{"formula": "Sc2AlSi2", "sg": "P4/mbm", "case": "Ge substituting for Al, 1 in 6", "xc": "r2SCAN", "cell parameter a [Å]": 6.595, "lattice parameter c [Å]": 3.989, "avg. dopant–NN distance (4 neighbors) [Å]": 2.659, "relative variation of the volume per atom [%]": 0.120}
{"formula": "rock-salt MnN", "sg": "Fm-3m", "case": "Ru substituting for Mn, 1 in 16", "xc": "r2SCAN", "remark": "not the ground state", "cell parameter a [Å]": 4.213, "avg. dopant–NN distance (6 neighbors) [Å]": 2.154, "relative variation of the volume per atom [%]": 1.183}
{"formula": "C3FeSc3", "sg": "#63", "case": "substitutional Mo on the Fe site (Mo_{Fe}), site fraction 1/4", "xc": "r2SCAN", "cell parameter a [Å]": 8.225, "b lattice parameter [Å]": 9.672, "lattice parameter c [Å]": 4.707, "avg. dopant–NN distance (3 neighbors) [Å]": 1.938, "relative variation of the volume per atom [%]": 2.825}
{"formula": "In2Ni4Sr", "sg": "#140", "case": "substitutional Sn on the In site (Sn_{In}), site fraction 1/8", "xc": "r2SCAN", "cell parameter a [Å]": 7.865, "lattice parameter c [Å]": 7.827, "avg. dopant–NN distance (8 neighbors) [Å]": 2.640, "relative variation of the volume per atom [%]": -0.447}
{"formula": "BaCu2O2", "sg": "#141", "case": "substitutional Sr on the Ba site (Sr_{Ba}), site fraction 1/6", "xc": "r2SCAN", "cell parameter a [Å]": 5.688, "lattice parameter c [Å]": 9.982, "avg. dopant–NN distance (6 neighbors) [Å]": 2.633, "relative variation of the volume per atom [%]": -1.934}
{"formula": "BaCaTe4", "sg": "#125", "case": "substitutional Na on the Ca site (Na_{Ca}), site fraction 1/8", "xc": "r2SCAN", "cell parameter a [Å]": 7.022, "lattice parameter c [Å]": 8.616, "avg. dopant–NN distance (8 neighbors) [Å]": 3.391, "relative variation of the volume per atom [%]": 0.093}
{"formula": "Ba5Ga", "sg": "#123", "case": "substitutional Eu on the Ba site (Eu_{Ba}) (site 2 of 3), site fraction 1/20", "xc": "PBEsol", "cell parameter a [Å]": 4.108, "lattice parameter c [Å]": 16.96, "avg. dopant–NN distance (5 neighbors) [Å]": 3.281, "relative variation of the volume per atom [%]": -2.069}
{"formula": "CaCoGe2Mn", "sg": "#119", "case": "substitutional Pb on the Ge site (Pb_{Ge}), site fraction 1/10", "xc": "PBEsol", "cell parameter a [Å]": 3.960, "lattice parameter c [Å]": 10.65, "avg. dopant–NN distance (5 neighbors) [Å]": 2.612, "relative variation of the volume per atom [%]": 3.221}
{"formula": "O9RhSr3Ti2", "sg": "#164", "xc": "r2SCAN", "cell parameter a [Å]": 5.525, "lattice parameter c [Å]": 6.774}
{"formula": "WVS2Se2", "sg": "P3m1", "xc": "r²SCAN+D3(BJ)", "cell parameter a [Å]": 3.239, "lattice parameter c [Å]": 25.07}
{"formula": "layered lithium niobite", "case": "substitutional Ni on the Li site (Ni_{Li}), site fraction 1/8", "xc": "r2SCAN", "cell parameter a [Å]": 2.909, "lattice parameter c [Å]": 10.48, "avg. dopant–NN distance (6 neighbors) [Å]": 2.147, "relative variation of the volume per atom [%]": 1.156}
{"formula": "Hg2Se3Te2Zn3", "sg": "#8", "case": "substitutional Fe on the Zn site (Fe_{Zn}) (site 1 of 3), site fraction 1/9", "xc": "r2SCAN", "cell parameter a [Å]": 14.20, "b lattice parameter [Å]": 4.257, "lattice parameter c [Å]": 10.46, "avg. dopant–NN distance (4 neighbors) [Å]": 2.584, "relative variation of the volume per atom [%]": 0.015}
{"formula": "CdMg2Se4Zn", "sg": "#8", "xc": "HSE06", "cell parameter a [Å]": 15.49, "b lattice parameter [Å]": 4.201, "lattice parameter c [Å]": 7.277, "crystal density [g/cm3]": 4.297, "⟨dNN⟩ [Å]": 2.533, "cell angle beta (conventional cell) [deg]": 117.8}
{"formula": "calcium metavanadate (CaV2O6)", "sg": "#12", "case": "substitutional Te on the vanadium site (Te_{V}), 25% Te doping", "xc": "PBEsol", "cell parameter a [Å]": 10.12, "b lattice parameter [Å]": 3.717, "lattice parameter c [Å]": 7.251, "avg. dopant–NN distance (5 neighbors) [Å]": 1.987}
{"formula": "gallium(III) antimonide (GaSb)", "case": "substitutional Te on the Ga site (Te_{Ga}), site fraction 1/16", "xc": "r2SCAN", "cell parameter a [Å]": 6.208, "avg. dopant–NN distance (4 neighbors) [Å]": 3.001, "relative variation of the volume per atom [%]": 3.868}
{"formula": "Ag3AsO4", "sg": "P-43n", "case": "W substituting for As, 1 in 4", "xc": "r2SCAN", "cell parameter a [Å]": 6.196, "avg. dopant–NN distance (4 neighbors) [Å]": 1.791, "relative variation of the volume per atom [%]": 2.811}
{"formula": "NbS5TeW2", "case": "sheet", "xc": "r2SCAN", "cell parameter a [Å]": 3.312, "b lattice parameter [Å]": 17.14, "vertical height h between the lowest and highest atoms [Å]": 3.532}
{"formula": "HfNiRhZn", "sg": "#119", "case": "substitutional Zr on the Hf site (Zr_{Hf}), site fraction 1/8", "xc": "r2SCAN", "cell parameter a [Å]": 4.062, "lattice parameter c [Å]": 7.002, "avg. dopant–NN distance (12 neighbors) [Å]": 2.755, "relative variation of the volume per atom [%]": 0.219}
{"formula": "CuInHfO4", "sg": "Pmc21", "xc": "r2SCAN", "cell parameter a [Å]": 3.228, "b lattice parameter [Å]": 10.02, "lattice parameter c [Å]": 5.483}
{"formula": "Pb4S3Te", "sg": "Cm", "case": "Sb substituting for Pb (site 2 of 3), 25% Sb", "xc": "r²SCAN+rVV10", "cell parameter a [Å]": 8.950, "b lattice parameter [Å]": 8.607, "lattice parameter c [Å]": 7.800, "avg. dopant–NN distance (6 neighbors) [Å]": 3.047, "relative variation of the volume per atom [%]": -1.506}
{"formula": "beta-InSe", "sg": "P63/mmc", "case": "Re substituting for Se, 25% Re", "xc": "r²SCAN+rVV10", "cell parameter a [Å]": 3.907, "lattice parameter c [Å]": 16.03, "avg. dopant–NN distance (3 neighbors) [Å]": 2.433, "relative variation of the volume per atom [%]": -10.43}
{"formula": "CN2O2Y2", "sg": "#194", "case": "substitutional B on the C site (B_{C}), site fraction 1/6", "xc": "r2SCAN", "cell parameter a [Å]": 3.706, "lattice parameter c [Å]": 16.43, "avg. dopant–NN distance (2 neighbors) [Å]": 1.329, "relative variation of the volume per atom [%]": 0.327}
{"formula": "Al3Hf2Ti2", "sg": "#65", "case": "substitutional Na on the Hf site (Na_{Hf}), site fraction 1/8", "xc": "r2SCAN", "cell parameter a [Å]": 5.266, "b lattice parameter [Å]": 9.117, "lattice parameter c [Å]": 5.155, "avg. dopant–NN distance (15 neighbors) [Å]": 3.156, "relative variation of the volume per atom [%]": 0.624}
{"formula": "barium disulfide (BaS2)", "sg": "#15", "xc": "PBEsol", "cell parameter a [Å]": 9.106, "b lattice parameter [Å]": 4.720, "lattice parameter c [Å]": 8.980, "crystal density [g/cm3]": 3.914, "⟨dNN⟩ [Å]": 2.455, "cell angle beta (conventional cell) [deg]": 117.6, "expt.": "a = 9.299, b = 4.736, c = 8.993 Å (diffraction, on the paper's own axes), density 3.84 g/cm³ (YbS2 type, single crystal, X-ray density, X-ray diffraction)"}
{"formula": "AlGaP2", "sg": "#156", "case": "substitutional S on the P site (S_{P}) (next to 1 Al and 3 Ga), site fraction 1/18", "xc": "r2SCAN", "cell parameter a [Å]": 3.860, "lattice parameter c [Å]": 6.331, "avg. dopant–NN distance (4 neighbors) [Å]": 2.443, "relative variation of the volume per atom [%]": 0.190}
{"formula": "Pb2SSe2Sn", "sg": "#164", "case": "substitutional Sb on the Sn site (Sb_{Sn}), site fraction 1/4", "xc": "r2SCAN", "cell parameter a [Å]": 4.303, "lattice parameter c [Å]": 10.39, "avg. dopant–NN distance (6 neighbors) [Å]": 2.947, "relative variation of the volume per atom [%]": -0.259}
{"formula": "I2O2Sr2Zn", "case": "substitutional Cl on the O site (Cl_{O}) in a sheet, site fraction 1/8", "xc": "r2SCAN", "cell parameter a [Å]": 4.226, "vertical height h between the lowest and highest atoms [Å]": 6.855, "avg. dopant–NN distance (2 neighbors) [Å]": 2.346, "ΔA_atom/A_atom [%]": 4.929}
{"formula": "RhCo6Ni", "sg": "P4/mmm", "xc": "PBEsol", "cell parameter a [Å]": 3.515, "lattice parameter c [Å]": 7.022, "crystal density [g/cm3]": 9.862, "⟨dNN⟩ [Å]": 2.452, "average distance from Ni to its 12 nearest neighbors [Å]": 2.456}
{"formula": "HfZr5Al6", "sg": "Imm2", "case": "close pair", "xc": "r2SCAN", "cell parameter a [Å]": 8.545, "b lattice parameter [Å]": 10.05, "lattice parameter c [Å]": 10.89, "d_min(Hf–Hf) [Å]": 3.305}
{"formula": "Na2NbS4V", "sg": "#187", "case": "substitutional Hf on the vanadium site (Hf_{V}), site fraction 1/4", "xc": "r2SCAN", "cell parameter a [Å]": 3.408, "lattice parameter c [Å]": 14.04, "avg. dopant–NN distance (6 neighbors) [Å]": 2.523, "relative variation of the volume per atom [%]": 2.826}
{"formula": "MgPb2S3", "sg": "#71", "xc": "HSE06", "cell parameter a [Å]": 3.969, "b lattice parameter [Å]": 5.820, "lattice parameter c [Å]": 12.30, "crystal density [g/cm3]": 6.251, "⟨dNN⟩ [Å]": 2.746, "minimum atomic pair distance r_min [Å]": 2.639}
{"formula": "1T-tantalum(IV) sulfide", "case": "substitutional In on the Ta site (In_{Ta}), site fraction 1/9", "xc": "r²SCAN+rVV10", "cell parameter a [Å]": 3.431, "lattice parameter c [Å]": 5.901, "avg. dopant–NN distance (6 neighbors) [Å]": 2.573, "relative variation of the volume per atom [%]": 3.064}